Formula, Space group, System, Theory, Result, experiment
MgO, Fm-3m, -, PBE, longitudinal acoustic velocity (polycrystalline average) 9.394 km s⁻¹; aggregate shear-wave velocity VS 5.821 km s⁻¹; elastic Debye temperature θD 898.4 K, "longitudinal speed of sound 9.699 km/s (rock salt, 298 K, Hill average of single-crystal elastic constants, ultrasonic pulse), transverse speed of sound 6.049 km/s (rock salt, 300 K, Hill average of single-crystal elastic constants, ultrasonic pulse), Debye temperature 946 K (periclase, single crystal)"
zinc-blende BAs, -, +0.8% uniaxial strain along [001], HSE06@PBE, calculated E_gap 1.75 eV, "unstrained BAs (zincblende, F-43m): band gap 1.82 eV"
AlN, -, at 5 GPa, PBEsol, atomic volume 10.2 Å3/atom, AlN (P63mc) at ambient pressure: volume 10.43 Å³/atom (diffraction)
moissanite-6H (SiC), -, -, GFN1-xTB (tight binding), atomic volume 11.3 Å3/atom, "volume 10.36 Å³/atom (6-layer polytype, diffraction)"
InB2N2P, P3m1, -, PBEsol, average electron effective mass 0.22 m_e, -
perovskite KMgF3, -, at 6 GPa, PBEsol, frequency of the lowest Γ-point optical mode (negative values denote imaginary frequencies) 175.2 cm^-1; isotropic average of the lattice thermal conductivity tensor at room temperature 8.784 W/m·K; directionally averaged lattice thermal conductivity at room temperature without isotope scattering 8.899 W/m·K, KMgF3 (Pm-3m) at ambient pressure: thermal conductivity 10 W/(m K) (295 K)
inverse perovskite Sr3SnO, -, -, PBEsol, atomic volume 26.5 Å3/atom, -
TiTaNbAl5, P4/mmm, -, LDA+SOC, DOS near EF (about ±0.2 eV) 0.356 states/eV per atom, -
beta′-CuZn, -, -, r2SCAN, DOS near EF (about ±0.2 eV) 0.236 states/eV per atom; average Fermi velocity 14.01 10⁵ m/s; unscreened plasma energy averaged over polarisation directions 9.886 eV; direction-averaged resistivity scaling figure of merit (ρ0λ) 7.111 10⁻¹⁶ Ω m², -
ordered MgS0.5Te0.5, P-4m2, -, PBEsol, elastic Debye temperature θD 234.9 K, -
alpha-Ta, -, -, r2SCAN, ρ(300 K) 14.3 μΩ·cm, resistivity 13.1 μΩ cm (bcc)
NaCl-type SrSe, -, -, PBEsol, average electron effective mass 0.37 m_e, -
Al2NP, Pmc21, -, GW (G0W0@PBE), "calculated direct gap Eg,dir 1.737 eV", -
α-Sn, Fd-3m, +1.2% biaxial strain in the (111) plane, PBEsol, DOS near EF (about ±0.2 eV) 0.083 states/eV per atom; E_strain 2.302 meV/atom; direction-averaged in-plane stress σip (positive for tension) 0.893 GPa, -
SrAlSi, P-6m2, -, r2SCAN, resistivity–mean free path product in the basal plane 17.14 10⁻¹⁶ Ω m²; ρλ along the c-axis 28.54 10⁻¹⁶ Ω m², -
Ti3CN2, P-3m1, -, PET-MAD-S 1.6 (machine-learned potential), atomic volume 9.8 Å3/atom, -
LuLi, Pm-3m, on the lattice of LuAu, PBEsol, elastic stiffness constant C44 37.13 GPa; unscreened plasma energy averaged over polarisation directions 3.997 eV; direction-averaged resistivity scaling figure of merit (ρ0λ) 11.58 10⁻¹⁶ Ω m²; Poisson's ratio from the Hill-averaged bulk and shear moduli 0.271; longitudinal acoustic velocity (polycrystalline average) 3.337 km s⁻¹, -
ScYN2, P4/nmm, -, r2SCAN, heat of formation -2.06 eV per atom, -
K4ClF3, Pm-3m, -, PBE, direction-averaged optical dielectric constant 2.028; directionally averaged long-wavelength refractive index 1.424; optical anisotropy Δn (ne − no) 0.000, -
rock-salt SrTe, -, -, PBEsol, atomic volume 36.2 Å3/atom, -
B1 SrS, -, -, r2SCAN, atomic volume 27.6 Å3/atom, volume 27.27 Å³/atom (diffraction)
α-Ti, P63/mmc, -, GFN1-xTB (tight binding), atomic volume 18.3 Å3/atom, volume 17.64 Å³/atom (diffraction)
TaAlRu2, P4/mmm, -, MACE-MPA-0 (machine-learned potential), atomic volume 14.8 Å3/atom, -
Mg6CdIn, P-6m2, -, PET-OMat-S (machine-learned potential), atomic volume 22.3 Å3/atom, -